First-principles data

At the PBEsol level, F_O (site 5 of 5) in Al2GeSiO7 (space group Cm, no. 8) (3.57% F) shows a net spin magnetic moment per cell of 1 Bohr magnetons.
According to rVV10, a freestanding sheet of Sc2Ge2Se5 (space group P-3m1, no. 164) (1 layer) has a cleaving energy of 0.3 J/m^2.
At the PBE level, a neutral O vacancy (next to 1 Ga and 3 Zn) in GaZnAlO4 (space group R3m) (28-atom cell, from the pure elements) (remark: doubtful: it includes the strain energy of another functional's geometry) shows a formation enthalpy of 3.1 eV.
At the RPBE level, the (100) surface of IrPdGe (space group P4/nmm) (3.8 Å film) shows a density of states within about 0.2 eV of the Fermi energy of 0.844 states/eV per atom.
At the r2SCAN level, yttrium scandate (space group P2_1/m, no. 11) shows a unit-cell edge length a of 5.838 Å, a unit cell dimension b of 3.775 Å, a lattice constant c of 5.877 Å, a volumetric mass density of 4.692 g/cm^3, an average nearest-neighbour interatomic distance of 2.095 Å and a ∠(a, c) of the conventional cell of 96.35 deg. Experimentally, YScO3 (perovskite, Pnma) has a density of 4.931 g/cm³ (from unit-cell volume).
At the PBEsol level, the (100) surface of HfTiO4 (space group Pmn21) (5.9 Å film) shows a CBM depth below vacuum of 3.5 eV.
According to LDA, Al3As2Sb (space group I-4m2) has a hole eff. mass (directional harmonic avg.) of 0.218 m_e.
At the LDA level, a zinc oxide(110) slab (space group F-43m, no. 216) (8.0 Å film) shows an ionization potential (IP) of 6.2 eV. As measured, ZnO (P63mc) has an ionisation energy of 7.3 eV (n-type, photoelectric emission).
At the WC level, Ga2RhRu (space group Fm-3m, no. 225) shows a density of states within about 0.2 eV of the Fermi energy of 0.283 states/eV per atom and an average electron speed at the Fermi level of 7.742 10⁵ m/s.
According to PBE, Bi_Ge (site 2 of 2) in ordered Hf0.5Zr0.5GeO4 (space group I-4, no. 82) (1 in 4) (remark: doubtful: it includes the strain energy of another functional's geometry) has a ΔE_sub of 3.5 eV.
According to r2SCAN, ordered Nb0.5Ta0.5Si (space group Pmm2, no. 25) has a density of states within about 0.4 eV of the Fermi energy of 0.357 states/eV per atom.
According to r2SCAN, a film, in (010) orientation, of Al3Cu2 (about 9 Å thick ({331} on the underlying cubic axes)) has a work function φ of 4.2 eV.
At the PBE level, a Pt2Mo(010) slab (space group Immm, no. 71) (7.9 Å film) (remark: doubtful: it includes the strain energy of another functional's geometry) shows a surface energy per unit area of 2.8 J/m^2.
According to r2SCAN, the (001) surface of ScGaO3 (space group Pnma) (5.0 Å film) has a CBM depth below vacuum of 3.3 eV.
According to PET-OMat-S (machine-learned potential), neutral Vac_I in rock-salt thallium iodide (32-atom cell, I-rich) has a formation enthalpy of 1.9 eV.
According to vdW-DF-C09, Fe_Mo in ordered W0.5Mo0.5Te2 (space group P-6m2, no. 187) (1 in 4) has a net spin magnetic moment per cell of 2 Bohr magnetons and a maximum spin magnetic moment on a single atom of 2.074 Bohr magnetons.
At the PET-OMat-S (machine-learned potential) level, an ε-iron monosilicide(001) slab (space group P2_13, no. 198) (15.6 Å film) shows a surface energy per unit area of 2.2 J/m^2.
According to PBE, an In2Sr4PN(010) slab (space group Amm2, no. 38) (9.8 Å film) (remark: doubtful) has a density of states within about 0.2 eV of the Fermi energy of 0.484 states/eV per atom.
At the LDA level, ordered In0.5Ga0.5Se0.5Te0.5 (space group C2, no. 5) (remark: doubtful: it includes the strain energy of another functional's geometry) shows a formation energy of -0.3 eV per atom.
According to PBEsol, Pb_Li (6-fold site) in α-lithium nitride (1 in 24) has a ΔE_sub of 2.1 eV.
At the HSE06@PBE level, a wurtzite zinc telluride(11-20) slab (10.7 Å film) shows a CBM depth below vacuum of 2.9 eV. Experiment gives ZnTe (F-43m) an electron affinity of 3.5 eV (approximate value).
At the AM05 level, lutetium nickel borocarbide (space group I4/mmm, no. 139) shows a computed Eg of 0.0 eV. In the lab, it shows a band gap of 0 eV (a metal, no gap).
According to r2SCAN+D3(BJ), Sn2TaS5Se (space group P3m1, no. 156) has a density of states within about 0.4 eV of the Fermi energy of 0.215 states/eV per atom.
At the PBE level, ScBS2O (space group Cc, no. 9) shows an average volume per atom of 15 Å³/atom.
At the r2SCAN level, NbTiCN (space group P4/mmm, no. 123) shows a density of states within about 0.2 eV of the Fermi energy of 0.364 states/eV per atom and an average electron speed at the Fermi level of 7.517 10⁵ m/s.
According to r2SCAN, Sb_P (site 8 of 8) in ordered In0.375Al0.625P (space group Cm, no. 8) (1 in 16) (remark: doubtful: it includes the strain energy of another functional's geometry) has a ΔE_sub of 1.2 eV.
At the PW91 level, a film, in (0001) orientation, of NiRe3 (about 9 Å thick, with Pd for the outermost Ni) shows a density of states within about 0.2 eV of the Fermi energy of 0.600 states/eV per atom.
At the PBE0 level, Al4P2AsSb (space group R3m) shows a computed largest energy gap near the Fermi level of 1.656 eV and a computed HOMO-LUMO gap of 1.656 eV.
According to PBEsol, CaCu5-type lanthanum pentanickel has an average volume per atom of 14 Å³/atom. Experiment gives it a volume of 14.42 Å³/atom (diffraction).
According to PBE+D3(BJ), TiHf2S3Se3 (space group P3m1, no. 156) has a K0 of 39 GPa.
At the PBE level, SrNaP (space group P-62m, no. 189) shows a formation energy of -0.8 eV per atom.
According to SevenNet-0 (machine-learned potential), 2H-gold has an average volume per atom of 18 Å³/atom. Experimentally, it has a volume of 17.77 Å³/atom (diffraction).